Mn3Ga5 [#47] was studied in MVS, where its density of states within about 0.2 eV of the Fermi level equals 0.423 states/eV per atom, its spin polarisation near the Fermi level equals -17.13 % and its largest spin moment on one atom equals 3.685 μB.
HfNbCoGe2 [#12] (+1% biaxial strain in the (001) plane) was studied in r²SCAN, where its lattice constant a equals 9.568 Å, its lattice constant b equals 3.969 Å, its lattice constant c equals 9.410 Å, its density equals 10.01 g/cm³, its mean distance to the nearest neighbour equals 2.452 Å and its shortest distance from Ge to its first shell of neighbours equals 2.290 Å.
Within LDA, K2TaBr6 [#225] is found to have a density of states within about 0.2 eV of the Fermi level of 0.736 states/eV per atom.
Within DSH, C4H5N3O2 [#1] is found to have a theoretical smallest direct gap of 5.127 eV.
alpha-Sr2VO4 [#139] was studied in r²SCAN, where its density equals 5.243 g/cm³, its mean distance to the nearest neighbour equals 2.100 Å, its lattice constant a equals 3.800 Å, its lattice constant c equals 12.73 Å and its mean distance from the V site to its 6 nearest neighbours equals 1.935 Å. Experimentally, it has a = 3.827, c = 12.548 Å (powder, 20 K, high-resolution synchrotron XRD).
Ti6RhCu [#139] was studied in LAK, where its density of states within about 0.2 eV of the Fermi level equals 0.883 states/eV per atom.
Within GGA-PBEsol, RbCrSe2 [#15] is found to have a largest spin moment on one atom of 1.564 μB.
Within HSE, ScRu2 [Fd-3m] is found to have a volume of 16 Å³/atom.